Computed values

Ga2AlN3 in Imm2, No. 44 by r2SCAN => calculated electronic band gap 2.94 eV [experiment: Ga2AlN3 (alloy, P63mc): band gap 4.09 eV (film, photoluminescence peak)]
In2AlN3 in I-4m2 by HSE06 => calculated electronic band gap 1.55 eV
ZrTaNi6 in Pmma, No. 51, elements: metals by r2SCAN => lowest antisite pair formation energy -0.01 eV
Ni15InSi8O32 in Cm, No. 8 by r2SCAN+U => calculated electronic band gap 0.80 eV
Li2HgSiSe4 in I-42m, No. 121, face: (0 0 1) by r2SCAN+rVV10, with faces that a learned potential relaxed and DFT didn't => E_f (5 nm NP, from slabs relaxed by MLIP, not DFT) -0.732 eV/atom
Ga in Cmce, (100) surface by r2SCAN => electron work function 4.46 eV [experiment: Ga (Cmce): work function 4.19 eV]
Au3Al(NO2)4(NO3)16 in P-1, (001) surface by r2SCAN+rVV10 (remark: may be polar) => surface energy γ 0.31 J/m²
SrPb2Bi in P4/mmm by r2SCAN+rVV10 => volumetric mass density 9.46 g/cm³, E_compound − E_competing phases 27 meV per atom, E_coh 3.16 eV/atom, DOS at the Fermi level 0.61 per eV per atom
ZrTa2N in P4/nmm, (001) surface by r2SCAN => surface energy γ 1.43 J/m²
cubic perovskite BaNbO3 in Pm-3m, No. 221 by r2SCAN => ρ(300 K) for 8 nm × 8 nm wire from r2SCAN 20.6 μΩ·cm
Ca2Pt3Si in R-3m, neutral Pt vacancy by r2SCAN => vacancy-induced Δμ_tot 0.00 μB
PbZrO4(010) surface in P2/c, No. 13 by G₀W₀@r2SCAN, with the vacuum from r2SCAN => ionisation potential of the most stable crystal face from one-shot GW 8.13 eV, electron affinity χ of the lowest-energy surface from G_0W_0 4.76 eV